r2SCAN run on orthorhombic CoP (Pnma) finished: energy of formation = -0.52 eV per atom [expt.: formation enthalpy -146 kJ/mol, or -0.757 eV/atom (298 K)]
RPBE run on orthorhombic Ti₂HfPb₃O₉ (Pmm2) (remark: doubtful: it includes the strain energy of another functional's geometry) finished: energy of formation = -2.19 eV per atom
LDA run on hexagonal Ta₃Hf (P6̄m2) finished: energy of formation = 0.30 eV per atom
PET-OMAD-S (machine-learned potential) run on orthorhombic SnAu₆Ge (Pmm2) finished: energy of formation = -0.02 eV per atom
SCAN run on rhombohedral MoTa₂HfC₄ (R3m) (remark: doubtful: it includes the strain energy of another functional's geometry) finished: energy of formation = -0.57 eV per atom
PBE+D3 run on tetragonal AlGa₇P₈ (P4̄m2) (remark: doubtful: it includes the strain energy of another functional's geometry) finished: energy of formation = -0.51 eV per atom
PBE run on orthorhombic SnZnPSb (I2₁2₁2₁) finished: energy of formation = -0.08 eV per atom
PET-MAD-S 1.6 (machine-learned potential) run on cubic ZnLiN (P4̄3m) finished: energy of formation = -0.37 eV per atom [expt.: ZnLiN (F-43m): formation enthalpy -137 kJ/mol (powder, high-temperature oxide melt drop solution calorimetry)]
PBEsol run on hexagonal Zn₂ScSe₃F (P6̄m2) finished: energy of formation = -1.32 eV per atom
r2SCAN+rVV10 run on PtRu3Ge2Si2 (Amm2) (remark: doubtful: it includes the strain energy of another functional's geometry) finished: energy of formation = -0.29 eV per atom
PBE run on tetragonal Hf₄CP₄ (I4/mmm) (remark: doubtful: it includes the strain energy of another functional's geometry) finished: energy of formation = -0.53 eV per atom
PBEsol run on monoclinic NbTaO₅ (Pm) finished: energy of formation = -2.78 eV per atom
MACE-MPA-0 (machine-learned potential) run on orthorhombic CuAgO₄ (Imma) finished: energy of formation = 0.01 eV per atom
LAK run on argutite (GeO₂) finished: energy of formation = -1.88 eV per atom [expt.: formation enthalpy -580.1 kJ/mol (298.15 K)]
MACE-MPA-0 (machine-learned potential) run on rhombohedral AgNO₃ (R3m) (remark: doubtful: it relaxed to a cell whose proportions differ from the given one's by over 8%) finished: energy of formation = -0.42 eV per atom [expt.: AgNO3 (Pbca): formation enthalpy -124.4 kJ/mol (298 K)]
PBEsol run on tetragonal WTiO₅ (I4mm) (remark: doubtful: it includes the strain energy of another functional's geometry) finished: energy of formation = -2.40 eV per atom
MS2 run on zinc-blende GaP finished: energy of formation = -0.41 eV per atom [expt.: formation enthalpy -103.8 kJ/mol (from red phosphorus)]
LDA run on trigonal HfW₂S₆ (P3m1) (remark: doubtful: it includes the strain energy of another functional's geometry) finished: energy of formation = -1.12 eV per atom
SevenNet-l3i5 (machine-learned potential) run on CsRbHfCl6 (F-43m) finished: energy of formation = -2.05 eV per atom
PBE+U run on rhombohedral CrCuC₂O₆ (R3̄) finished: energy of formation = -1.71 eV per atom
PBE run on hexagonal Ba₆SiN₂Te (P6̄m2) finished: energy of formation = -0.69 eV per atom
LAK run on monoclinic WTaC₂ (C2/m) (remark: doubtful: it includes the strain energy of another functional's geometry) finished: energy of formation = -0.15 eV per atom
PBEsol run on trigonal TaHf₂ (P3m1) finished: energy of formation = 0.15 eV per atom
PBEsol run on orthorhombic TaAlO₄ (Pnc2) finished: energy of formation = -2.96 eV per atom
PBE run on CdGa2Se4 (Aem2) (remark: doubtful: it includes the strain energy of another functional's geometry) finished: energy of formation = -0.59 eV per atom
PET-OMat-S (machine-learned potential) run on hexagonal FeAs (P6₃/mmc), initial space group P63/mmc finished: energy of formation = -0.14 eV per atom [expt.: FeAs (westerveldite, Pnma): formation enthalpy -43.51 kJ/mol (298.15 K)]
r2SCAN run on monoclinic Pb₆OSe₅ (C2/m) (remark: doubtful: it includes the strain energy of another functional's geometry) finished: energy of formation = -0.71 eV per atom
r2SCAN run on tetragonal Al₂InNAs₂ (I4̄m2) (remark: doubtful: it includes the strain energy of another functional's geometry) finished: energy of formation = -0.49 eV per atom
SevenNet-0 (machine-learned potential) run on SnZn2CdO4 (Pm) finished: energy of formation = -1.23 eV per atom
PBEsol run on Fe5Ga3Al2 (C2/m) (remark: doubtful: it includes the strain energy of another functional's geometry) finished: energy of formation = -0.17 eV per atom
PBE+D3(BJ) run on hexagonal In₂NP (P6̄m2) finished: energy of formation = 0.60 eV per atom
PET-OMat-S+D3(BJ) (machine-learned potential) run on MgMnSe2 (Cm) finished: energy of formation = -0.81 eV per atom